First-principles data

Hg3Cd5S7Se (space group P3m1); r²SCAN; E_f: -0.56 eV atom⁻¹
NaH6PO6 (space group P212121); r2SCAN+D3(BJ)-ATM; mean clamped-ion dielectric constant: 2.163; directionally averaged long-wavelength refractive index: 1.471; vs lab value: refractive index = 1.4629 (single value)
Cu4PtAl5 (space group P4/mmm); PBEsol; bulk elastic modulus: 137 GPa
Ni3Pd (space group I4/mmm); PBEsol; magnetization M: 0.60 μB per atom; vs lab value: Ni0.75Pd0.25 (alloy, Fm-3m): saturation moment per atom = 0.59 μB
Pt8Zr (space group I4/mmm), on the lattice of Pt8Al; v2-sregTM; calculated electronic band gap: 0.00 eV
Zr3TiTa6Si8 (space group P1); r²SCAN; D(E) averaged from about 0.4 eV below to about 0.4 eV above E_F: 0.347 states/eV per atom
Cu2CdGeS3Se (space group Cm); HSE06; calculated minimum vertical band gap: 1.460 eV; shear modulus (VRH average): 28.43 GPa; VRH Young's modulus: 74.87 GPa; Poisson's ratio (Hill): 0.317; aggregate compressional wave velocity V_P: 4.679 km s⁻¹; v_t (polycrystal): 2.422 km s⁻¹
PbTiGeO5 (space group C2/c), under 8 GPa; r²SCAN; average volume per atom: 12.3 A^3/atom
4H-silver (space group P63/mmc), [11-20] axis strained uniaxially by +1%; r²SCAN (remark: doubtful); maximum first-shell Ag–neighbour separation r_max: 2.920 angstrom
Pb4SnSeTe4 (space group I4/mmm); SevenNet-l3i5 (machine-learned potential) (remark: without LO-TO splitting); highest-frequency Γ mode without LO–TO splitting: 126 cm-1
Al2Ga2BP5 (space group R3m), R3m order with 43% unlike pairs; r²SCAN; average volume per atom: 18.7 A^3/atom
GaAs5Se6Te3 (space group P3m1); HSE06+D3(BJ); calculated electronic band gap: 0.49 eV
LaPd4Zn (space group P-6m2); LDA (remark: doubtful: it includes the strain energy of another functional's geometry); structural energy difference relative to the Cmmm form: 68.83 meV per atom
In7GaSe4S4 (space group P3m1); HSE06+D3; calculated electronic band gap: 1.46 eV
Zr3Co4Ge4 (space group Immm); LDA; D(E) averaged from about 0.4 eV below to about 0.4 eV above E_F: 0.757 states/eV per atom
SrAl2TiO6 (space group R32); LDA (remark: doubtful); effective mass of electrons: 2.35 m₀
Mn2GeSe4 (space group I-42m), [001] axis strained uniaxially by -2.4%; HLE16; effective mass of electrons: 0.96 m₀
TiIr2Ga (space group I4/mmm); HSE12s; calculated electronic band gap: 0.00 eV
WIrCo2 (space group Cmcm), +1.6% (010) biaxial strain, out-of-plane dimension fixed; PBEsol; D(E) averaged from about 0.2 eV below to about 0.2 eV above E_F: 0.796 states/eV per atom; DOS spin polarization near E_F: 1.96 %; largest on-site spin moment: 0.358 μB; energy difference ΔE with respect to the unstrained lattice: 14.62 meV per atom; average in-plane normal stress (+ tensile, − compressive): 11.62 GPa
silica (space group P6322), [11-20] axis strained uniaxially by -1.6%; r²SCAN; median optical excitation energy: 14.37 eV
NaSnAs (space group R-3m); TM (remark: doubtful: it includes the strain energy of another functional's geometry); E_f: -0.28 eV atom⁻¹
Sr2NiTeO6 (space group I4/m); r²SCAN (remark: not the ground state); magnetization M: 0.20 μB per atom
SrMoPO2 (space group P4/mmm), under 4 GPa; LDA; D(E) averaged from about 0.2 eV below to about 0.2 eV above E_F: 0.304 states/eV per atom
NaAgMnTe2 (space group Cm), at 1 GPa; PBEsol; average volume per atom: 25.4 A^3/atom